First-principles data

According to LDA, TaTe₂ (tantalum(IV) telluride) (space group P6₃/mmc) has a crystal density of 9.73 g/cm³ and a density of states at the Fermi level of 0.78 per eV per atom. When TaTe2 (monoclinic, C2/m) is measured, the density is 9.4 g/cm³ (298 K). According to r2SCAN, B2 CoSc has a color coordinate difference a* − b* of -2. According to r2SCAN, of the electrons alone, at long wavelengths, zinc-blende copper monochloride (space group F4̄3m) has a refractive index anisotropy (Δn) of 0.000 and a real part of the refractive index of 2.127. As measured, CuCl (F-43m) has a refractive index of 1.973 (at 589 nm). At the r2SCAN level, AsOYZn (space group R3̄m) shows an E_form of -2.0 eV per atom. According to HSE06, WOCl₄ (tungsten tetrachloride oxide) (space group I4) has a calculated electronic band gap of 2.9 eV. According to r2SCAN, CrHf₂InSe₆ (space group R3̄) has a hole effective mass in the heaviest direction of 1.65 m_e, a VB1–VB2 splitting at the VBM of 0.11 eV, a minimum interband spacing to the next-higher band over near-edge electron states of 0.40 eV and a minimum energy spacing between the highest and second-highest valence bands near the band edge of 0.01 eV. At the HSE06 level, tetragonal silicon(IV) sulfide shows a calculated electronic band gap of 4.2 eV. At the r2SCAN+rVV10 level, TeSO5 (space group Cc) shows an average volume per atom of 14 Å³/atom. At the r2SCAN level, As₃Mg₄NaO₁₂ (space group I4̄2d) shows a static εr of 8. At the r2SCAN+rVV10 level, CuAuI2 (space group C2/m) shows an effective mass of electrons of 0.39 m_e. According to HSE06, Ag₃KSe₂ (space group C2/m) has a calculated electronic band gap of 0.7 eV. In experiments on it, the band gap is 1.0 eV (powder, UV-vis spectroscopy). At the Boltzmann transport at a constant relaxation time (r2SCAN's bands fitted to HSE06's, with spin-orbit coupling) level, H₄Li₂Pd (space group P4₂/mnm) (temperature: 600, bands: hse06, doping: 21) shows a S (n-type, 10²¹ cm⁻³, 600 K, constant τ) of -120 μV K⁻¹, a m*_cond (n-type, n = 10²¹ cm⁻³, T = 600 K) of 1.11 m_e, an electron complexity factor at 600 K and n = 10²¹ cm⁻³ of 2.9, a doping-optimized n-type power factor at 600 K for a 10 fs scattering time of 40.0 μW/(cm K²), an n-type PF_max (best axis, 600 K, τ = 10 fs) of 56.5 μW/(cm K²) and an n-type power factor anisotropy at 600 K (best-axis peak over worst-axis value at the same doping) of 7.8. According to r2SCAN, PbSeTh (space group I4/mmm) has an E_form of -1.3 eV per atom. At the r2SCAN+U level, I₆MnPt (space group R3̄) shows a calculated minimum direct band gap of 0.72 eV. At the r2SCAN+rVV10 level, Cl₂PbZr (space group P6̄m2) shows a calculated electronic band gap of 0.0 eV. According to r2SCAN, AgTe (space group P2₁/c) has a high-frequency dielectric constant of 14.78. According to r2SCAN, YCd3 (space group Cmcm) has a net spin moment of 0.0 μB/atom. At the HSE06 level, BLi₂O₃Tl (space group Pmmn) shows a calculated electronic band gap of 3.5 eV. According to DD-r2SCANH with spin-orbit coupling, As₂LaLi₃ (space group P3̄m1) has a calculated electronic band gap of 1.0 eV. According to linear response in r2SCAN, Li2SrGe2 (space group I4/mmm) has an electron-phonon coupling constant λ (r2SCAN) of 0.32. According to r2SCAN+rVV10, BPS₄ (boron thiophosphate) (space group I222) has an average volume per atom of 22 Å³/atom. Measurements on it find a volume of 22.15 Å³/atom (diffraction). At the r2SCAN level, BaBiMg₂Sb (space group Cmcm) shows an average volume per atom of 32 Å³/atom. At the r2SCAN+rVV10 level, Na₂O₂ (disodium peroxide) (space group R3̄) shows an average volume per atom of 15 Å³/atom. Experimentally, Na2O2 (P-62m) has a volume of 12.40 Å³/atom (diffraction). At the r2SCAN level, H₂Pd₃Sr (space group R3̄m) shows an E_form of -0.4 eV per atom. At the HSE06 level, BaBiCs (space group Pnma) shows an average volume per atom of 51 Å³/atom. According to r2SCAN, AsTe₂Tl (space group Cc) has a static εr of 20. According to DD-r2SCANH, Li2MgTiO4 (space group I-4) has a minimum direct energy gap less the fundamental gap with the dielectric-dependent hybrid DD-r²SCANH of 0.31 eV. According to HSE06, Rb₂Te₄Zn₃ (space group C222) has an average volume per atom of 33 Å³/atom. According to HSE06, enargite-type copper(I) tetrathiophosphate has a net spin moment of 0.0 μB/atom. According to r2SCAN+rVV10, Cl₄INb (space group I4) has a crystal density of 3.13 g/cm³, an energy relative to the most stable decomposition products of 56 meV atom⁻¹ and an atomization energy per atom of 3.56 eV per atom. At the DD-r2SCANH with spin-orbit coupling level, ordered Hf₀.₇₅Ti₀.₂₅O₂ (space group I4̄2m) shows a calculated electronic band gap of 5.8 eV. At the PBEsol level, B₂BaC₅ (space group C2) shows an average linear CTE at 300 K from full quasi-harmonic PBEsol calculations of 1.8 10⁻⁶/K, a proportion of the expansion from γ > 0 modes offset by γ < 0 modes at 300 K in PBEsol of 43 % and a mean αK_T from 300 to 1000 K (PBEsol) of 0.97 MPa/K.